With PW91, we obtain for In2NAs [Pmn2_1] a volume of 21.8 Å³ per atom. Experiment gives HfSiO4 (I41/amd) a volume of 10.73 Å³/atom (diffraction). Calculations on HfSiO4 [P2] with PBEsol yield a volume of 16.7 Å³ per atom. Calculations on Cs4Si3Te3 [Fmm2] with r2SCAN yield a volume of 43.3 Å³ per atom. Calculations on Mo3W2NbS6Se6 [P-62m] with rev-vdW-DF2 yield a volume of 19.3 Å³ per atom. Calculations on zinc-blende germanium carbide [F-43m] with LDA yield a volume of 11.6 Å³ per atom. Calculations on SnVSr2S6 [P-3m1] (4.5 GPa) with PBEsol yield a volume of 20.2 Å³ per atom. With PBEsol, we obtain for Zr2TaSi3C6 [P3m1] a volume of 12.7 Å³ per atom. Calculations on SnTiBa2O6 [Pmm2] (+0.75% (001) biaxial strain) with PBE yield a volume of 14.1 Å³ per atom.